First-principles data

Task: estimate the PBEsol result for FePtNi6 (space group P4/mmm) (+3% uniaxial deformation along [100]).
Answer: magnetic moment per atom 0.84 μ_B/atom

Q: What does PBE give for NdAuAl4Ge2 (space group R-3m) (-1% biaxial strain parallel to (10-10))?
A: The magnetic moment per atom is 0.44 μ_B/atom.
When unstrained NdAuAl4Ge2 (R-3m) is measured, the saturation moment per atom is 0.1762 μB (single crystal, in a saturating field, along c, 1.8 K, magnetisation at 7 T).

Q: What does LAK give for Bh CoPt (space group P-6m2) (4 GPa)?
A: The magnetic moment per atom is 1.20 μ_B/atom.
Experiment gives CoPt (L1_0, P4/mmm) at ambient pressure a saturation moment per atom of 0.95 μB (sample only partially ordered, neutron diffraction).

Q: What does r²SCAN give for Fe2Co5 (space group I4/mmm) (-0.5% biaxial strain in the (001) plane)?
A: The magnetic moment per atom is 2.07 μ_B/atom.

Q: What does LDA give for MnFePtNi (space group Pmmm) (+6.75% shear strain between [100] and [010])?
A: The magnetic moment per atom is 0.00 μ_B/atom.

Q: What does PBEsol give for MnRh2Ge (space group Fm-3m) (constrained to the MnCo2Ge lattice)?
A: The magnetic moment per atom is 1.08 μ_B/atom.
When unstrained MnRh2Ge (Fm-3m) is measured, the saturation moment per atom is 1.155 μB (saturation magnetisation).

Task: estimate the PBE result for VCo3N (space group Pm-3m) (+0.5% biaxial strain parallel to (001)).
Answer: magnetic moment per atom 0.96 μ_B/atom

Task: estimate the PBE result for HfNi5 (space group F-43m) (10 GPa).
Answer: magnetic moment per atom 0.06 μ_B/atom

Task: estimate the PBE result for Dy2O2Te (space group I4/mmm) (constrained to the Ce2O2Te lattice).
Answer: magnetic moment per atom 1.97 μ_B/atom

Q: What does PBE+U give for Ca4GdGe2Si (space group I4/mcm)?
A: The magnetic moment per atom is 0.00 μ_B/atom.

Q: What does PBE+U give for Li2VO3 (space group Cc) (ferromagnetic (001) sheets with alternating magnetization)?
A: The magnetic moment per atom is 0.00 μ_B/atom.

Q: What does PBE give for Mn2Fe2CoNi3 (space group P4mm) (5 GPa) (remark: doubtful)?
A: The magnetic moment per atom is 0.17 μ_B/atom.

Q: What does PBEsol give for CrFe2Ni (space group P4mm)?
A: The magnetic moment per atom is 1.15 μ_B/atom.

Q: What does r²SCAN give for FeSb (space group P63/mmc) (ferromagnetic (10-10) sheets with alternating magnetization)?
A: The magnetic moment per atom is 0.00 μ_B/atom.

Q: What does PBEsol give for WReS3Te (space group P3m1)?
A: The magnetic moment per atom is 0.02 μ_B/atom.

Task: estimate the r²SCAN result for LiCr3O8 (space group Pnnm) (ferromagnetic (001) sheets with alternating magnetization).
Answer: magnetic moment per atom 0.00 μ_B/atom

Q: What does PBEsol give for TiCoNiAl (space group P4mm)?
A: The magnetic moment per atom is 0.18 μ_B/atom.

Task: estimate the PBEsol result for Fe2PBr (space group R-3m).
Answer: magnetic moment per atom 0.49 μ_B/atom

Task: estimate the LDA result for CoV2RuO6 (space group R3).
Answer: magnetic moment per atom 0.30 μ_B/atom

Q: What does PBEsol give for a freestanding sheet of GeCrTe3 (isotropic in-plane strain of +4%)?
A: The magnetic moment per atom is 0.60 μ_B/atom.

Q: What does r²SCAN give for V3Fe3Co2 (space group P-4m2) (+1% biaxial strain in (001), no Poisson relaxation) (remark: doubtful)?
A: The magnetic moment per atom is 1.10 μ_B/atom.

Q: What does PBE give for CuGaCr2Se6 (space group R3)?
A: The magnetic moment per atom is 0.44 μ_B/atom.

Q: What does r²SCAN give for SrLaNi3O7 (space group Cm)?
A: The magnetic moment per atom is 0.00 μ_B/atom.

Task: estimate the WC result for Mn2Co2N (space group P4/mmm) (+1% biaxial strain parallel to (110)).
Answer: magnetic moment per atom 1.25 μ_B/atom